First-principles data

AuPd₂CuSn₂ (P3m1, No. 156), +1% axial strain along [11̄00] at fixed cross-section by r2SCAN+D3(BJ)+SOC => calculated bandgap energy 0.00 eV
C₇H₃F₂P (P2₁/m, No. 11) by HSE06+D3(BJ) => calculated bandgap energy 3.40 eV
RaAgSF (P4/nmm, No. 129), uniaxial strain ∥ [001]: +3% by HSEsol => calculated bandgap energy 2.10 eV
zirconium trisulfide (ZrS₃) (Cmcm, No. 63) by DD-r2SCANH => calculated bandgap energy 2.14 eV [experiment: ZrS3 (ZrSe3 type, P21/m): optical gap = 2.08 eV (single crystal, indirect exciton gap, E perpendicular to b, optical absorption)]
ordered Mg₀.₈Zn₀.₂S (R3̄m, No. 166) by MN15 => calculated bandgap energy 4.88 eV
Hf₃SSe₃Te₂ (Cm, No. 8) by HSE06 (remark: doubtful) => calculated bandgap energy 0.25 eV
C₁₀H₆Cl₂N₂S₂ (P1̄, No. 2), at 2 GPa by GW (G0W0@r2SCAN) => calculated bandgap energy 3.99 eV
RuCo₂Pt₄Ni (P2/m, No. 10) by vdW-DF2 => calculated bandgap energy 0.00 eV
YCoGa₅ (P4/mmm, No. 123), (001)-plane biaxial strain: +2.25% by r2SCAN+rVV10 => calculated bandgap energy 0.00 eV [experiment: unstrained YCoGa5 (P4/mmm): band gap = 0 eV (a metal, no gap)]
cubic Laves phase uranium dialuminide by r2SCAN => calculated bandgap energy 0.00 eV [experiment: band gap = 0 eV (a metal, no gap)]
Ga5InP4Sb2 (P3m1) by MS1 => calculated bandgap energy 0.00 eV
ScTaS₄ (P2/m, No. 10) by HISS+SOC => calculated bandgap energy 1.07 eV
ordered MgSe₀.₅S₀.₅ (P4̄m2, No. 115), uniaxial strain ∥ [100]: -2% by GLLB-SC => calculated bandgap energy 5.25 eV
Mg3Al2Se6 (R3) by HSE06 => calculated bandgap energy 3.15 eV
C₄H₁₁NO₂S (Pmn2₁, No. 31) by HISS => calculated bandgap energy 8.56 eV
Ir₄Au₅Ni (P4/mmm, No. 123), same cell size and shape as Ir₄Rh₅Ni by r2SCAN => calculated bandgap energy 0.00 eV
Mn₂IrRh₂PtAl₂ (I4̄, No. 82) by HSEsol => calculated bandgap energy 0.00 eV
BaZnHgGa₂ (Imm2, No. 44) by HSE12s => calculated bandgap energy 0.00 eV
Sr₂Bi₂O₂Se₃ (C2/m, No. 12) by PBEsol => calculated bandgap energy 1.08 eV
RbYIn₂Br₆ (R3, No. 146) by revPBE0 => calculated bandgap energy 4.87 eV
C₇H₆As₂ (P2₁, No. 4) by DSH => calculated bandgap energy 3.54 eV
HgAlInS2Te2 (C2) by PBEsol => calculated bandgap energy 0.71 eV
ordered Sr₃Al₀.₅Ga₀.₅O (P4/mmm, No. 123), P4/mmm site ordering, fraction of unlike pairs = 33% by PBEsol => calculated bandgap energy 0.00 eV
Sn3Si3C4Ge2 (P3m1), at 1 GPa by rVV10 => calculated bandgap energy 0.00 eV